DFT results

NdMnGe (P4/nmm)
functional: DFT (r2SCAN)
remark: 4f moments left out
site magnetic moment (max.): 3.90 μB
magnetization: 0.00 T
unsigned degree of spin polarisation at E_F: 0.00 %
energy advantage of parallel spin alignment over the best alternative arrangement: -171 meV per magnetic atom
experimental value: ordered moment 3.17 μB (for Mn, 2 K, neutron powder diffraction)

Au2MoS4 (P6_3/mmc)
functional: r2SCAN+rVV10
ρ_calc: 7.70 g/cm3
energy above the lowest-energy combination of other phases: 280 meV atom⁻¹
energy of cohesion: 3.90 eV/atom
density of states at the Fermi level: 0.37 per eV per atom

BaB2O4 (R3c), (0001) surface
functional: DFT (r2SCAN)
surface energy σ: 0.3 J m-2

MnCoGe2 (Pmn2_1)
functional: DFT (r2SCAN)
site magnetic moment (max.): 2.95 μB
magnetization: 0.60 T
unsigned degree of spin polarisation at E_F: 57 %

Cu3AlTe4 (I-42m), (101) surface
functional: r2SCAN+rVV10
surface energy σ: 0.6 J m-2

Cr2Nb3N6 (P6_3/mcm)
functional: DFT (r2SCAN)
bulk modulus: 234 GPa

CsAl(PO4)F (P3)
functional: HSEsol
heat of formation: -2.9 eV/atom

MnCoAs (Pnma)
functional: DFT (r2SCAN)
ρ_calc: 7.87 g/cm3
energy above the lowest-energy combination of other phases: 37 meV atom⁻¹
energy of cohesion: 3.90 eV/atom
density of states at the Fermi level: 0.26 per eV per atom

CaBe2As2 (P-3m1)
functional: DFT (r2SCAN)
theoretical energy gap: 1.0 eV

LaNi6Cr7O18 (R-3)
functional: hybrid DFT (HSE06)
theoretical energy gap: 4.5 eV

ErNi2ScO5 (P2/c)
functional: hybrid DFT (HSE06)
ρ_calc: 6.78 g/cm3

NiIn2O5 (Cmcm)
functional: r2SCAN+U
magnetic moment per atom: 0.0 Bohr magnetons per atom

LaAu2InO4 (P-3c1)
functional: DFT (r2SCAN)
atomic volume: 16 Å³ per atom

Ti2TaVN6 (C2/m)
functional: DFT (r2SCAN)
atomic volume: 13 Å³ per atom

Sr2Y2O5 (Pbam)
functional: DFT (r2SCAN)
atomic volume: 16 Å³ per atom

Ir2WO6 (Pna2_1)
functional: B3LYP
heat of formation: -1.4 eV/atom

LuCuZnAs2 (P3m1)
functional: DFT (r2SCAN)
heat of formation: -0.7 eV/atom

Hf2IrCu (Fm-3m), (110) surface
functional: DFT (r2SCAN)
surface energy σ: 1.7 J m-2

Ba2(AsO4)F (Pnnm)
functional: DFT (r2SCAN)
theoretical energy gap: 4.9 eV

CsSeO2F (Pnma)
functional: hybrid DFT (HSE06)
theoretical energy gap: 4.1 eV

Bi2Fe4O9 (Pbam), (111) surface
functional: DFT (r2SCAN)
surface energy σ: 1.0 J m-2

SrCaSi2F12 (P2)
functional: DFT (r2SCAN)
ρ_calc: 3.63 g/cm3
energy above the lowest-energy combination of other phases: 28 meV atom⁻¹
energy of cohesion: 5.22 eV/atom

In2Sn3Si2 (P1)
functional: DFT (r2SCAN)
heat of formation: 0.1 eV/atom

V3PdAu2 (Pmmn)
functional: DFT (r2SCAN)
remark: the magnetic order is undecided
site magnetic moment (max.): 1.49 μB
magnetization: 0.00 T
unsigned degree of spin polarisation at E_F: 0.00 %

CuInSe2 (P3m1)
functional: r2SCAN+rVV10
bulk modulus: 72 GPa
experimental value: CuInSe2 (I-42d): bulk modulus 75 GPa

RuWO6 (P2_1/c)
functional: r2SCAN+rVV10
heat of formation: -1.5 eV/atom

SrTiNb2N5 (P21/m)
functional: DFT (r2SCAN)
atomic volume: 13 Å³ per atom

PrCoSnH2 (P63/mmc)
functional: DFT (r2SCAN)
remark: 4f moments left out; the magnetic order is undecided
magnetic moment per atom: 0.0 Bohr magnetons per atom

YBiCoS5 (Cmme)
functional: r2SCAN+rVV10
ρ_calc: 4.81 g/cm3
energy above the lowest-energy combination of other phases: 322 meV atom⁻¹
energy of cohesion: 4.18 eV/atom
density of states at the Fermi level: 0.20 per eV per atom

In2TaO5 (Immm)
functional: DFT (r2SCAN)
theoretical energy gap: 0.0 eV

hafnium molybdate (HfMo2O8) (C2/c)
functional: r2SCAN+rVV10
atomic volume: 11 Å³ per atom

Zr3O (R-3m), (10-10) slab
functional: DFT (PBEsol)
vacuum work function: 4.0 eV